Simulation summary

crystal; space group; case; theory; remark; result; measured
Nb4CoP; P4/mcc; Te substituting for P, 1 in 4; DFT (PBEsol); -; substitution energy 3.3 eV; -
M-type gadolinium orthotantalate; -; -; DFT (PBEsol); -; net moment 1.2 μB/atom; saturation moment per atom 1.147 μB (powder, saturating magnetisation at 2 K and 9 T)
Mo2Co3Si4(0 1 0) surface; #44; 11.6 Å film; r2SCAN meta-GGA; -; work function 4.6 eV; -
TiPt5Au3; #44; -; EAM (force field); -; "transverse speed of sound in a polycrystal 1.345 km/s; elastic Debye temperature 180.9 K"; -
ScSnO2; #166; -; r2SCAN meta-GGA; -; "lattice constant a 3.203 Å; lattice constant c 20.08 Å; density 5.463 g/cm³; mean distance to the nearest neighbour 2.169 Å; shortest distance between two atoms 2.126 Å"; -
ordered W0.5Mo0.5S2; -; V_Mo^0 defect in a sheet, 24-atom cell; HSE06 hybrid DFT; -; "calculated widest gap near the Fermi level 0.735 eV; calculated gap between filled and empty levels 0.667 eV"; -
InGeTe3; -; nanosheet; PBEsol+D3(BJ); -; "calculated widest gap near the Fermi level 0.941 eV; calculated gap between filled and empty levels 0.941 eV"; -
NbMo2; I4/mmm; -; DFT (PBEsol); -; volume 16 Å³/atom; -
Ni2PtF8; -; slab model of the (001) surface, about 8 Å thick (on the ordered crystal's own axes), with Cl for the outermost F; r2SCAN meta-GGA; -; net moment 0.4 μB/atom; -
CoAu8; I4/mmm; (100) surface, 8.7 Å film; DFT (PBEsol); not the ground state; work function 5.1 eV; -
Heusler Rh2NiSn; -; Pt_Ni defect, 1 in 8; PBEsol+DMFT; -; "largest lasting moment of a d shell in the paramagnet 0.843 μB; largest instantaneous moment of a d shell 1.161 μB"; -
BaNb7O9; #123; -; v2-sregTM; -; density of states within about 0.4 eV of the Fermi level 0.280 states/eV per atom; -
ZrAu2Al2(1 0 0) surface; #129; 4.1 Å film; v2-sregTM; -; work function 4.3 eV; -
Ca2Rh; Fm-3m; (111) surface, 11.8 Å film; MS0; -; work function 2.6 eV; -
In3P2As; #9; -; r2SCAN meta-GGA; -; energy of formation -0.4 eV/atom; -
Sb2VO5; #2; Bi_Sb defect, 1 in 8; PBEsol+SOC; -; "net spin moment of the cell 0.007 μB; largest spin moment on one atom 0.879 μB; largest orbital moment on one atom, in size 0.011 μB"; -
NiCu3; #139; Cu_Ni^0 defect, 32-atom cell; HSE06 hybrid DFT; -; density of states within about 0.4 eV of the Fermi level 0.273 states/eV per atom; -
DyNi2P2; #139; Y_Dy defect, 1 in 5; DFT (PBEsol); -; "lattice constant a 3.807 Å; lattice constant c 9.381 Å; mean distance from the doped site to its 16 nearest neighbours 2.972 Å; change in volume per atom 0.269 %"; -
Pd2Au; #139; Au_Pd^0 defect, 27-atom cell; DFT-LDA; -; density of states within about 0.4 eV of the Fermi level 1.198 states/eV per atom; -
MgPbSnSe3(11-20) surface; #156; 10.3 Å film; mTASK; -; ionization energy 4.3 eV; -
Sn3PtS8; #166; nanosheet, 1 layer; DFT-LDA; -; calculated smallest direct gap 1.721 eV; -
NbGe(0 0 1) surface; #198; 12.7 Å film; HSE06 hybrid DFT; -; work function 4.1 eV; -
ordered WS0.5Te1.5; #164; Nb_W defect (next to 6 Te), 25% Nb; PBEsol+DMFT; -; "largest lasting moment of a d shell in the paramagnet 0.293 μB; largest instantaneous moment of a d shell 1.757 μB"; -
Cd4Sn3GeAs8; #5; -; optB86b-vdW; doubtful: it includes the strain energy of another functional's geometry; energy of formation -0.1 eV/atom; -
Tl2Cu2GeTe4(1 1 0) surface; #42; 12.4 Å film; r2SCAN meta-GGA; -; calculated smallest direct gap 0.806 eV; -
cadmium germanium nitride (CdGeN2); -; slab model of the (010) surface, about 14 Å thick (on the ordered crystal's own axes), with Hg for the outermost Cd; HSE06 hybrid DFT; -; calculated band gap 2.1 eV; -
Ru2PtNiAl4(1 1 0) surface; #99; 10.6 Å film; MACE-MPA-0 (machine-learned potential); -; surface energy 1.8 J/m2; -
WNi3; I4/mmm; (100) surface, 8.9 Å film; HSE06 hybrid DFT; -; calculated band gap 0.0 eV; -
Pt5S4Se6; P3m1; neutral Li interstitial, 60-atom cell, from the pure elements; N12; doubtful: it includes the strain energy of another functional's geometry; defect formation energy -0.8 eV; -
Li2CrCl4; C2/c; neutral O interstitial, 28-atom cell; HSE06 hybrid DFT; not the ground state; "calculated gap between filled and empty levels 2.104 eV; net spin moment of the cell 14 μB; largest spin moment on one atom 3.607 μB"; -
SrCeI4; #15; -; v2-sregTM; -; "density of states within about 0.4 eV of the Fermi level 0.494 states/eV per atom; spin polarisation near the Fermi level 79.94 %; largest spin moment on one atom 1.321 μB"; -
LaTl5Te4(0 1 0) surface; #12; 4.6 Å film; r2SCAN meta-GGA; -; ionization energy 4.9 eV; -